Calculated properties

crystal & symmetry & case & expt. & functional & conduction-band effective mass [m_e] \\
\hline
Se1 Zn1 & - & +1% uniaxial strain along [001] & unstrained Se1 Zn1 (F-43m): electron mass = 0.13 m_e & rSCAN & 0.12 \\
trigonal Cd1 H2 O2 & P$\bar{3}$m1 & - & - & PBE & 0.32 \\
tetragonal Cu3 S4 Ta1 & I$\bar{4}$2m & - & - & PBEsol & 0.47 \\
half-Heusler TiRhSb & - & - & - & PBEsol & 0.62 \\
trigonal Bi2 Ca1 Mg2 & P$\bar{3}$m1 & at 4 GPa & - & PBEsol & 0.28 \\
Al2AsSb & P-4m2 & at 3 GPa & - & WC & 0.16 \\
cubic Ag1 Br4 Rb3 & Pm$\bar{3}$m & - & - & r2SCAN & 0.35 \\
spinel MgRh2O4 & Fd-3m & - & - & PBEsol & 0.57 \\
cubic Rb$_2$Se & - & -0.75% biaxial strain in the (001) plane & - & PBEsol & 0.31 \\
cubic Pb3 Sr1 Te4 & Pm$\bar{3}$m & - & - & PBE & 0.14 \\
tetragonal Be1 Cd2 Se1 Te2 & I$\bar{4}$m2 & - & - & WC & 0.10 \\
trigonal Al1 Ge1 H1 Sr1 & P3m1 & - & - & PBE & 0.22 \\